Within r2SCAN, Ba3MoO6 (space group P21/c) is found to have a volume of 16.9 Å^3/atom.
Ge2Se5Sr2 (space group P2_1/c, no. 14) was studied in r2SCAN+rVV10, where its volume equals 26.5 Å^3/atom.
BNi6Sc2 (space group Fm-3m, no. 225) was studied in r2SCAN, where its volume equals 11.8 Å^3/atom.
β-MgMoO4 (space group C2/m, no. 12) (no spin) was studied in r2SCAN+U+rVV10, where its volume equals 13.2 Å^3/atom. In the lab, MgMoO4 (C2/m) shows a volume of 13.23 Å³/atom (293 K, diffraction).
Within HSE06, Ba2CuO6Se (space group I4/mmm, no. 139) is found to have a volume of 12.7 Å^3/atom.
Within r2SCAN+rVV10, La2Te5 (space group Cmcm) is found to have a volume of 32.2 Å^3/atom.
AuGaI4 (space group P2/c, no. 13) was studied in optB86b-vdW, where its volume equals 39.5 Å^3/atom.
Br2La2Pb (space group R-3m, no. 166) was studied in r2SCAN+rVV10, where its volume equals 36.0 Å^3/atom.
Within r2SCAN, Ag3AsSe4 (space group Pmn2_1, no. 31) is found to have a volume of 25.3 Å^3/atom.
Within r2SCAN, Al12Pt7Sr2 (space group P-6, no. 174) is found to have a volume of 17.3 Å^3/atom.
CInMn3 (space group Pm-3m, no. 221) was studied in r2SCAN, where its volume equals 13.6 Å^3/atom.
Within r2SCAN, Ba2F6Mg (space group I4/mmm, no. 139) is found to have a volume of 14.8 Å^3/atom.
InO3V (space group Pnma, no. 62) was studied in r2SCAN+U, where its volume equals 10.9 Å^3/atom.
cubic Cl3KSn was studied in r2SCAN+rVV10, where its volume equals 33.1 Å^3/atom.
Within PBEsol, PrCo2In (space group Pmma) is found to have a volume of 18.4 Å^3/atom.
Within r2SCAN, K2MnS2 (space group Ibam) is found to have a volume of 26.7 Å^3/atom. Experimentally, it has a volume of 27.06 Å³/atom (diffraction).
Within r2SCAN, Al2B2CdO7 (space group R32, no. 155) is found to have a volume of 12.8 Å^3/atom.
LaNiSb (space group F-43m, no. 216) was studied in r2SCAN, where its volume equals 24.0 Å^3/atom.
Within r2SCAN, In7La3Ni2 (space group Cmmm, no. 65) is found to have a volume of 25.0 Å^3/atom.
Within r2SCAN, AlH3 (space group R-3c) is found to have a volume of 8.3 Å^3/atom. In experiments on AlH3 (Pnnm), the volume is 9.52 Å³/atom (293 K, diffraction).
Within HSE06, LiCoCrO4 (space group Imma) is found to have a volume of 9.3 Å^3/atom.
AlIS (space group Pca2_1, no. 29) was studied in r2SCAN, where its volume equals 32.6 Å^3/atom.
Within r2SCAN, BaNb4O6 (space group P4/mmm, no. 123) is found to have a volume of 13.1 Å^3/atom.
AlMo2NaO8 (space group C2/c, no. 15) was studied in r2SCAN, where its volume equals 14.0 Å^3/atom. As measured, it has a volume of 14.07 Å³/atom (diffraction).